DFT results

According to OFR2, Ag2Ni2SbSn (space group P4mm, #99) has a volume of 16.7 Å³ per atom.
According to PBEsol, Al4AsN3 (space group Pmm2, #25) has a volume of 12.6 Å³ per atom.
At the AM05 level, Ge2LaPdSi (space group I4mm, #107) (under biaxial strain of +2% in the (100) plane) shows a volume of 19.5 Å³ per atom.
According to PET-OMat-S (machine-learned potential), Co2NbZn (space group Fm-3m, #225) (under biaxial strain of -1.2% in the (001) plane) has a volume of 13.0 Å³ per atom.
At the optB88-vdW level, HfNbZn6 (space group P4/mmm) shows a volume of 15.4 Å³ per atom.
When unstrained PbSe (Fm-3m) is measured, the volume is 28.67 Å³/atom (298 K, diffraction). According to GFN1-xTB (tight binding), rock-salt lead monoselenide (space group Fm-3m, #225) (under biaxial strain of -1.2% in the (110) plane) has a volume of 25.6 Å³ per atom.
According to MS-B86bl, CaO6Pb2Pt (space group Cmmm, #65) (under uniaxial strain of +1.5% in the [100] direction) has a volume of 14.8 Å³ per atom.
At the LDA level, AlNi6Zr (space group P4/mmm, #123) (at a pressure of 16 GPa) shows a volume of 10.7 Å³ per atom.
At the HSE06 level, AlGa2O6Pd3 (space group C2/m, #12) shows a volume of 10.9 Å³ per atom.
According to HSE06+D3, I4LiY (space group C2/m, #12) has a volume of 38.1 Å³ per atom.
According to r²SCAN, As4Ge2K3Rb (space group Cm, #8) has a volume of 31.7 Å³ per atom.
According to LDA, Cu2S2SiTe (space group Imm2, #44) (at a pressure of 12 GPa) has a volume of 17.2 Å³ per atom.
At the PET-MAD-S 1.6 (machine-learned potential) level, As2Li2MgZn (space group P-4m2, #115) shows a volume of 18.3 Å³ per atom.
According to vdW-DF-cx+U, silver(II) sulphate (space group I-4, #82) has a volume of 13.4 Å³ per atom.
Experimentally, unstrained ZnO (P63mc) has a volume of 11.80 Å³/atom (diffraction). According to PET-OMat-S (machine-learned potential), wurtzite zinc monoxide (space group P6_3mc, #186) (under uniaxial strain of +2% in the [11-20] direction) has a volume of 12.5 Å³ per atom.
At the HSE06 level, BeCu2GeS3Se (space group Cm, #8) shows a volume of 18.1 Å³ per atom.
According to PET-OMat-S (machine-learned potential), AlBiGaP (space group P3m1, #156) has a volume of 26.6 Å³ per atom.
At the r²SCAN level, AsIn4P3 (space group Pm-3m, #221) shows a volume of 21.3 Å³ per atom.
According to HSE06, Br2ClHRb4 (space group P2/m, #10) (under uniaxial strain of -2% in the [001] direction) has a volume of 37.4 Å³ per atom.
At the WC level, IrPt2Al2 (space group P-3m1) (at 5 GPa) shows a volume of 14.8 Å³ per atom.
At the r2SCAN-L level, AlNO2Zn2 (space group Cmc2_1, #36) shows a volume of 11.4 Å³ per atom.
At the optPBE-vdW level, S3Si2Te (space group Cm, #8) shows a volume of 29.2 Å³ per atom.
According to r²SCAN, LiHfPtGa (space group F-43m) has a volume of 15.3 Å³ per atom.
According to r²SCAN, AlGeHf2Si (space group Imm2, #44) has a volume of 17.1 Å³ per atom.
According to Hartree-Fock, Ag2NiO4Pd (space group P2/m, #10) has a volume of 13.1 Å³ per atom.
According to optB86b-vdW, Ag2Ga2Mg2S3Se3 (space group P1, #1) has a volume of 23.7 Å³ per atom.
According to LDA, As2BiIn4N (space group P3m1, #156) has a volume of 26.1 Å³ per atom.
At the rVV10 level, AgH2N (space group P-421m) shows a volume of 9.7 Å³ per atom.
In the lab, As4ClKO6 (P6/mmm) shows a volume of 17.68 Å³/atom (diffraction). According to r²SCAN, lucabindiite (As4ClKO6) has a volume of 17.8 Å³ per atom.
According to LDA, B3Ba4LiN6 (space group Im-3m, #229) has a volume of 16.4 Å³ per atom.
At the HSE06 level, Al3AsIn4P6 (space group R3m, #160) shows a volume of 23.8 Å³ per atom.
At the PET-OMat-S (machine-learned potential) level, CdHfScZn (space group P4mm, #99) shows a volume of 20.0 Å³ per atom.